Computed values

Crystal & Symmetry & System & measured & Functional & Result \\
\hline
Fe2Ir & Cmcm & (010) surface & - & r²SCAN & WF 5.01 eV \\
cubic CaZrF6 & Fm-3m & - & bulk modulus 37 GPa (300 K) & AFQMC on the volume (with the RPA's size correction) & auxiliary-field QMC bulk modulus B 62.4 GPa; AFQMC equilibrium volume 19.31 Å^3/atom; relative change in cell volume on going from DFT to auxiliary-field QMC -0.6 % \\
C$_{4}$H$_{2}$ON$_{3}$ClF$_{6}$ & #14 & - & - & r2SCAN+D4 & calculated E$_{g}$ 4.91 eV \\
Ti$_{5}$As$_{3}$ & #193 & (0001) surface & - & r²SCAN & WF 3.17 eV \\